With r2SCAN meta-GGA, we obtain for Mg2SnTe3 [P-3m1] a volume per atom of 28.5 Å3/atom.
With LDA (VWN), we obtain for the scandium indium aluminum nitride ScInAlN₃ [#164] a calculated electronic band gap of 0.86 eV.
Calculations on ordered GaP₀.₆Sb₀.₄ [#119] with r2SCAN meta-GGA yield a directionally averaged hole effective mass (harmonic mean) of 0.157 m_e.
Calculations on the cobalt platinum nickel nitride CoPtNi₂N [#123] with DFT (PBEsol) (remark: not the ground state) yield an electronic density of states near the Fermi level (within about 0.4 eV) of 1.410 states/eV per atom, a modulus of rigidity (Hill average) of 85.97 GPa, a VRH Young's modulus of 231.9 GPa, a stiffness matrix element C11 of 389.6 GPa, a stiffness matrix element C12 of 178.0 GPa and a stiffness matrix element C13 of 188.7 GPa.
Calculations on SrCaY₂Au₄Zn₄ [#12] with DFT (PBEsol) yield a volume per atom of 21.6 Å3/atom.
With SOGGA11, we obtain for MgMnC₂O₆ [#148] (-1.5% biaxial strain parallel to (101̄0), zero out-of-plane strain) a net magnetization of 0.50 μB per atom.
Calculations on the yttrium tantalum nitride YTaN₂ [#194] with DFT (PBEsol) yield a formation energy from the elements of -1.63 eV/atom.
Calculations on the Pd-Al compound PdAl₂ [#225] (shear strain of +2.25% between the [110] and [001] directions) with PET-MAD-S 1.6 (machine-learned potential) yield a lowest q = 0 optical phonon frequency ν_opt (minus sign if imaginary) of 229.9 cm-1.
Calculations on Pb3Sn3Se2Te4 [C2/m] (+1.5% biaxial strain in the (010) plane) with SevenNet-0 (machine-learned potential) yield a lowest q = 0 optical phonon frequency ν_opt (minus sign if imaginary) of -35.64 cm-1.
With rev-vdW-DF2, we obtain for NaYSeTe [#24] (remark: doubtful: it includes the strain energy of another functional's geometry) a formation energy from the elements of -1.27 eV/atom.
When unstrained WO3 (P21/c) is measured, the smallest direct gap is 3.5 eV (direct optical gap, photoelectrochemical). With r²SCAN0, we obtain for tetragonal tungsten(VI) oxide [#129] (shear strain of +3% between the [001] and [110] directions) a calculated minimum direct band gap of 2.792 eV, an E_strain of 2.477 meV/atom and a τ_shear of 1.931 GPa.
Calculations on K₂CdBr₂Cl₂ [#12] with DFT (PBEsol) yield a volume per atom of 29.8 Å3/atom.
With BEEF-vdW, we obtain for LiCdPTe₄ [#82] a calculated minimum direct band gap of 1.071 eV.
In the lab, LiAlSe2 (Pna21) shows a band gap of 3.6 eV (powder, optical band gap). Calculations on lithium aluminum selenide [#122] with HSE06 hybrid DFT yield a calculated electronic band gap of 3.97 eV.
Calculations on BaPdO3 [Pm-3m] with MACE-MPA-0 (machine-learned potential) yield a formation energy from the elements of -1.41 eV/atom.
With SOGGA, we obtain for the sodium nickel zinc oxide Na₂NiZnO₄ [#10] (ε_[100] = +2.4%, uniaxial) an electronic density of states near the Fermi level (within about 0.2 eV) of 0.361 states/eV per atom, an E_strain of 2.902 meV/atom and a tension-positive uniaxial stress of 4.050 GPa.
Calculations on ordered BaSe₀.₂₅Te₀.₇₅ [#65] with DFT-LDA yield a volume per atom of 39.1 Å3/atom.
With DFT (PBEsol), we obtain for Pb4GeSe2Te3 [R3m] a crystallographic density D_x of 8.046 g/cm3, a mean nearest-neighbour distance of 3.062 angstrom, an a of 4.373 angstrom, a c of 53.92 angstrom and an average of the 6 shortest interatomic distances from the Ge site of 2.987 angstrom.
Calculations on the Mg-Sc-Sn compound Mg₂ScSn [#123] with r2SCAN meta-GGA yield a volume per atom of 21.7 Å3/atom.
Calculations on the Sr-Pb compound Sr₂Pb [#225] with DFT (PBEsol) (remark: without LO-TO splitting) yield a highest optical phonon frequency at Γ of 108 cm-1.
Calculations on Cd₂Mg₃S₂Te₃ [#160] (+1% biaxial strain parallel to (0001)) with HISS yield a volume per atom of 30.1 Å3/atom.
With PET-OMat-S (machine-learned potential), we obtain for the Ba-Eu-Sc compound BaEu₄Sc [#123] a stiffness matrix element C44 of 13.12 GPa, a Poisson's ratio (Hill) of 0.228, a v_L (polycrystal) of 2.221 km/s, a polycrystalline shear wave velocity of 1.319 km/s and a Debye temperature Θ_D from the average sound velocity of 124.9 K.
With PET-OMat-S (machine-learned potential), we obtain for Cu3In2GaO6 [C2/m] a modulus of rigidity (Hill average) of 45.07 GPa, a VRH Young's modulus of 121.0 GPa, a Poisson's ratio (Hill) of 0.342, a v_L (polycrystal) of 5.530 km/s, a polycrystalline shear wave velocity of 2.711 km/s and a Debye temperature Θ_D from the average sound velocity of 383.3 K.
Calculations on the cesium gold manganese telluride CsAuMnTe₂ [#67] with r2SCAN meta-GGA (remark: not the ground state; doubtful) yield an electron effective mass m* of 0.89 m_e.
With PET-OMat-S (machine-learned potential), we obtain for the Ta-Nb-Mn compound TaNbMn [#74] a volume per atom of 16.1 Å3/atom.
Measurements on Kr (fcc, Fm-3m) find a density of 3000 kg/m³. With HSE06+D3, we obtain for krypton [#223] an a of 7.757 angstrom, a crystallographic density D_x of 2.385 g/cm3, a mean nearest-neighbour distance of 3.993 angstrom, a shortest Kr nearest-neighbour distance of 3.878 angstrom and a largest Kr–ligand distance in the first coordination shell of 4.750 angstrom.
With HISS, we obtain for CsTlCaBrI₃ [#44] a lowest q = 0 optical phonon frequency ν_opt (minus sign if imaginary) of -32.94 cm-1.
With r²SCAN+rVV10, we obtain for the cobalt nickel boride CoNiB₂ [#38] (under 12 GPa) an electronic density of states near the Fermi level (within about 0.2 eV) of 0.457 states/eV per atom, a Fermi-surface average of v_F of 3.679 10⁵ m/s, a Drude ħω_p (rms average over x, y and z) of 5.183 eV and a direction-averaged resistivity scaling figure of merit (ρ_0λ) of 7.792 10⁻¹⁶ Ω m².
With DFT (PBEsol), we obtain for antiperovskite Mg₃NSb (under 2 GPa) a lowest q = 0 optical phonon frequency ν_opt (minus sign if imaginary) of 161.0 cm-1, an average lattice thermal conductivity at 300 K of 9.283 W/m·K and a mean phonon thermal conductivity κ_ph at 300 K, excluding phonon-isotope scattering of 9.552 W/m·K.
Calculations on the rubidium lanthanum yttrium telluride Rb₂LaYTe₄ [#10] with r2SCAN meta-GGA yield an average distance between Rb and its 6 nearest neighbours of 3.675 angstrom.
Calculations on In3P2As [P-3m1] with DFT (PBEsol) yield a phonon-limited in-plane resistivity ρ_ab at 300 K of 29.37 μΩ-cm, a phonon-limited electrical resistivity ρ_c at 300 K of 28.48 μΩ-cm, an electron-phonon coupling constant λ of 0.878 and an electronic mean free path at T = 300 K of 4.009 nm.
With DFT (PBEsol), we obtain for the barium thallium niobium oxide Ba₂TlNbO₆ [#225] (remark: doubtful) a directionally averaged hole effective mass (harmonic mean) of 0.651 m_e.